DFT results

Compound & Space group & Case & Method & Remark & Result & expt. \\
\hline
Cs$_2$Li$_2$RhO$_4$ & Immm & ε$_{biax}$ = +3% in the (001) plane & HSE & - & calculated band gap 1.81 eV & - \\
Pb$_4$Bi$_4$Se$_5$Te$_5$ & Pm & - & r2SCAN+rVV10 & - & shortest distance from Bi to its first shell of neighbours 2.858 Å; longest distance from Bi to its first shell of neighbours 3.288 Å & - \\
InAu$_3$O$_6$ & P$\bar{1}$ & - & MACE-MPA-0+D3(BJ) (machine-learned potential) & - & formation energy -0.59 eV/atom & - \\
LuPt5 & P6/mmm & - & r²SCAN & - & density of states within about 0.2 eV of the Fermi level 0.668 states/eV per atom & - \\
CsHfBr$_3$ & P6$_3$/mmc & - & GGA-PBEsol & - & formation energy -1.44 eV/atom & - \\
Zn$_2$SeO & P$\bar{4}$m2 & - & MACE-MPA-0 (machine-learned potential) & without LO-TO splitting & highest zone-center phonon 381 cm-1 & - \\
SrCaZr$_3$O$_8$ & Cm & - & DFT-LDA & doubtful: it includes the strain energy of another functional's geometry & formation energy -3.72 eV/atom & - \\
Ge6SnSe8 & R-3 & - & rev-vdW-DF2 & doubtful: the gap is so narrow that the bands may be inverted & electron effective mass 0.78 m_e & - \\
HgGa2SSe3 & P1 & - & LDA+U & - & calculated band gap 0.94 eV & - \\
Au$_2$NbSe & R$\bar{3}$m & - & rVV10 & doubtful: it includes the strain energy of another functional's geometry & formation energy 0.31 eV/atom & - \\
rhombohedral Lu$_6$MoO$_{12}$ & - & - & r²SCAN & - & elastic constant C33 292.5 GPa; elastic constant C44 82.48 GPa; Poisson's ratio (Hill average) 0.307; longitudinal speed of sound in a polycrystal 5.332 km/s; transverse speed of sound in a polycrystal 2.811 km/s; elastic Debye temperature 400.7 K & - \\
ScAl2GaN4 & Cmmm & - & mTASK & - & electron effective mass 0.53 m_e & - \\
TiCo$_5$Al$_4$ & P4/mmm & - & GGA-PBEsol & - & lattice constant a 2.869 Å; lattice constant c 14.04 Å; density 6.471 g/cm³; mean distance to the nearest neighbour 2.458 Å & - \\
PbLaPSe & R3m & - & LAK & - & volume 30.8 Å³/atom & - \\
C$_8$H$_6$N$_2$O$_2$S$_4$ & P$\bar{1}$ & at 1.5 gigapascals & r2SCAN+D3(BJ) & - & volume 11.2 Å³/atom & C8H6N2O2S4 (P-1) at ambient pressure: volume 12.81 Å³/atom (298 K, diffraction) \\
Mo2Ir3Co3 & P-6m2 & - & GGA-PBEsol & - & magnetic moment 0.19 μB/atom & - \\